First-principles data

Ti₂Ta₂Co₅Ni (#99) by PET-OMat-S (machine-learned potential) -> lowest optical phonon at the zone centre (negative if imaginary) 54.40 cm⁻¹
NaLiB₂O₄ (#82), -3.6% [110] uniaxial strain by DFT-PBE -> volume 8.0 Å³/atom
SnSi6Ge7 (C2), +1% biaxial strain in the (100) plane by DFT-PBEsol -> volume 22.4 Å³/atom
Pt₂NiCu₃ (#164), -1% isotropic strain within the (0001) plane by DFT-PBEsol -> net magnetic moment 0.14 μB/atom
LaPd2Ga3 (P6/mmm), -1.2% biaxial strain in the (10-10) plane by CHGNet 0.3.0 (machine-learned potential) -> volume 18.9 Å³/atom; vs experiment: unstrained LaPd2Ga3 (P6/mmm): volume = 18.29 Å³/atom (diffraction)
Mg₃CdZn₄O₈ (#6) by SevenNet-l3i5 (machine-learned potential) -> lowest optical phonon at the zone centre (negative if imaginary) 56.28 cm⁻¹
theta-CuGa2 (P4/mmm), -1.5% biaxial strain in the (001) plane by PW91 -> density of states within about 0.2 eV of the Fermi level 0.256 states/eV per atom, mean Fermi velocity 10.92 10⁵ m/s
Pb2SnSe2Te (I4mm), -0.75% uniaxial strain along [100] by DFT-PBE -> volume 31.6 Å³/atom
TaRu2 (Fd-3m) by DFT (r2SCAN) -> density of states within about 0.2 eV of the Fermi level 1.154 states/eV per atom
ordered W₀.₅Mo₀.₅Te₂ (#11) by PBE+D3(BJ) -> density of states within about 0.4 eV of the Fermi level 0.331 states/eV per atom
Al₃As₂Sb (#8) by PET-OMAD-S (machine-learned potential) -> shear modulus (Hill average) 33.00 GPa, Young's modulus (Hill average) 83.69 GPa
zinc-blende GaAs (F-43m), +3% biaxial strain in the (001) plane by Tersoff (force field) (remark: without LO-TO splitting) -> highest zone-center phonon frequency 335 cm-1; vs experiment: unstrained GaAs (F-43m): highest zone-centre phonon = 269 cm⁻¹ (far-infrared ellipsometry)
K₂LiVS₄ (#70), +1% isotropic strain within the (001) plane by DFT (LDA) -> mean electron effective mass 1.41 m_e
V₂RuNiSi₂ (#160) by DFT-PBEsol -> formation energy -0.40 eV/atom
zinc-blende SiGe (F-43m) by Tersoff (force field) -> energy relative to the C2/m structure 1.67 meV/atom
AgAlB₄C₄ (#10), +1% [001] uniaxial strain by DFT-PBE -> volume 9.7 Å³/atom
Se (#152) by hybrid DFT (HSE06) -> computed band gap 1.07 eV; vs experiment: band gap = 1.74 eV
W₂O₃Te₃ (#65) by PET-OMAD-S (machine-learned potential) -> lowest optical phonon at the zone centre (negative if imaginary) -38.40 cm⁻¹
SbP₄TaO₁₀ (#7) by HSE06+D3(BJ) -> computed smallest direct gap 2.704 eV
GeSb₂Se₂Te₂ (#44) by DFT-PBE -> volume 30.5 Å³/atom
HfSnS4 (P-3m1), +1.6% biaxial strain in the (0001) plane by PBE+D3(BJ) -> energy relative to the unstrained cell 5.379 meV/atom, mean in-plane stress, positive in tension 2.443 GPa
CdSnSi₂O₆ (#15) by TPSS -> computed band gap 3.08 eV
YPt₂CdP (#129) by DFT (r2SCAN) -> formation energy -0.71 eV/atom
Bi₃SbTe₆, isolated sheet, uniaxial strain εxx = +2.4%, x ∥ shortest lattice vector by HSE06@PBE -> computed smallest direct gap 1.506 eV